First-principles data

1. monoclinic tantalum oxide nitride(0 1 0) slab in No. 12, top layer TaON, then TaON, from the bulk band edges: r²SCAN ionisation energy 6.7 eV
2. RuPSe in P21/c, (001) surface, ending in P over Se, from the bulk band edges: HSE06 ionisation energy 5.7 eV
3. BaMn2P2 in I4/mmm, (001) surface, ending in half a plane of Ba over P, from the bulk band edges: r²SCAN (remark: The ionisation energy lies outside the usual range, so it may be wrong) ionisation energy 1.1 eV
4. trigonal BaCoO$_2$(01$\bar{1}$1) slab in No. 152, top layer a half-occupied layer of O, then a half-occupied layer of Ba, a half-occupied layer of O and Co, from the bulk band edges: r²SCAN+U ionisation energy 3.5 eV
5. R-niobia(3 1 1) slab, top layer a half-occupied layer of O, then a half-occupied layer of Nb, a half-occupied layer of O and O, from the bulk band edges: HSE06 ionisation energy 9.5 eV [experiment: Nb2O5 (phase not stated): ionisation energy = 7.79 eV]
6. Ca5P8 in C2/m, (131) surface, ending in P over P and Ca5P4, from the bulk band edges: r²SCAN ionisation energy 4.4 eV
7. Ba4O3 in P-43m, (100) surface, ending in half a plane of O over 2 Ba, from the bulk band edges: r²SCAN+rVV10 ionisation energy 2.6 eV
8. orthorhombic CuSnIrS$_4$(1 0 3) slab in No. 74, top layer Cu, then 2 S, from the bulk band edges: r²SCAN ionisation energy 5.5 eV
9. monoclinic Lu$_6$Ge$_4$O$_{17}$(1 0 $\bar{1}$) slab in No. 13, top layer O (out of LuO$_3$), then O, Ge, Lu, 2 O, LuO$_2$ (out of LuO$_3$) and LuO, from the bulk band edges: r²SCAN ionisation energy 7.2 eV
10. orthorhombic barium digermanide(1 0 0) slab in No. 62, top layer Ba, then Ge, from the bulk band edges: HSE06 ionisation energy 3.4 eV
11. Zr6O11 in Pmm2, (010) surface, ending in Zr3O5 over Zr3O6, from the bulk band edges: HSE06 ionisation energy 3.2 eV
12. trigonal SrMg$_5$P$_4$(10$\bar{1}$0) slab in No. 164, top layer a half-occupied layer of Mg$_2$P$_2$, then a half-occupied layer of Mg$_2$P$_2$ and SrMg, from the bulk band edges: HSE06 ionisation energy 5.4 eV
13. orthorhombic lithium orthogermanate(1 1 0) slab in No. 63, top layer Li, then 2 Li, from the bulk band edges: r²SCAN ionisation energy 5.5 eV
14. monoclinic Cs$_2$PaF$_7$(0 0 1) slab in No. 15, top layer F, then F and Cs, from the bulk band edges: HSE06 ionisation energy 9.3 eV
15. rhombohedral AuScO$_2$(01$\bar{1}$5) slab in No. 166, top layer a half-occupied layer of Au, then O, from the bulk band edges: HSE06 ionisation energy 5.1 eV
16. K-phase YSiO$_2$N(1 1 0) slab in No. 15, top layer N, then Si, from the bulk band edges: r²SCAN ionisation energy 6.0 eV
17. orthorhombic AlVMoO$_7$(4 1 0) slab in No. 62, top layer O, then O and 2 O, from the bulk band edges: r²SCAN ionisation energy 8.2 eV
18. tetragonal Ba$_3$Sc$_2$O$_6$(1 0 1) slab in No. 139, top layer ScO, then O, from the bulk band edges: HSE06 ionisation energy 4.9 eV
19. Al7BN8 in Cm, (001) surface, ending in AlBN2 over Al2N2, from the bulk band edges: r²SCAN ionisation energy 6.5 eV
20. orthorhombic iodine dioxide fluoride(1 0 0) slab in No. 19, top layer F, then I and O, from the bulk band edges: r²SCAN+rVV10 ionisation energy 7.2 eV
21. triclinic Ba$_3$Ga$_4$O$_9$(0 1 0) slab in No. 2, top layer Ba, then O, from the bulk band edges: HSE06 ionisation energy 5.2 eV
22. rhombohedral Sb$_2$TeSe$_2$(0001) slab in No. 166, top layer Se, then Sb, from the bulk band edges: HSE06 ionisation energy 5.4 eV
23. monoclinic BaMnB$_2$O$_5$(1 0 0) slab in No. 14, top layer O, then Ba, from the bulk band edges: HSE06 ionisation energy 4.0 eV
24. tetragonal Ir$_4$Ge$_5$(1 0 0) slab in No. 116, top layer a half-occupied layer of Ge, then Ge and Ge, from the bulk band edges: r²SCAN ionisation energy 4.7 eV
25. BaV3O8 in P21/m, (001) surface, ending in O over O and V, from the bulk band edges: HSE06 ionisation energy 8.7 eV
26. orthorhombic strontium tin oxide(0 1 1) slab in No. 74, top layer O, then Sn, from the bulk band edges: HSE06 ionisation energy 8.6 eV [experiment: SrSnO3 (Pnma): ionisation energy = 7.923 eV (film, 11 nm, in situ UPS)]
27. monoclinic La$_3$Y$_{13}$O$_{24}$(0 0 1) slab in No. 5, top layer YO$_2$, then Y$_2$O, YO$_2$ and O, from the bulk band edges: HSE06 ionisation energy 5.8 eV
28. trigonal MnPd$_2$O$_6$(0001) slab in No. 162, top layer 3 O, then MnPd$_2$, from the bulk band edges: HSE06 ionisation energy 8.9 eV
29. rhombohedral Na$_2$Ta$_4$O$_{11}$(01$\bar{1}$2) slab in No. 167, top layer Na$_{0.5}$O (out of NaO), then TaO, from the bulk band edges: r²SCAN ionisation energy 7.3 eV
30. hexagonal BaFe$_4$O$_7$(10$\bar{1}$1) slab in No. 176, top layer a half-occupied layer of O, then Ba (out of BaO$_2$), 2 O (out of BaO$_2$), Fe, Fe, O, a half-occupied layer of O and Fe, from the bulk band edges: r²SCAN+U ionisation energy 5.8 eV
31. orthorhombic Ba$_4$PtTi$_2$O$_{10}$(0 1 0) slab in No. 64, top layer BaO, then Ti, from the bulk band edges: HSE06 ionisation energy 4.1 eV
32. rhombohedral lanthanum gallium oxide(10$\bar{1}$4) slab in No. 167, top layer O, then LaGaO, from the bulk band edges: r²SCAN ionisation energy 6.7 eV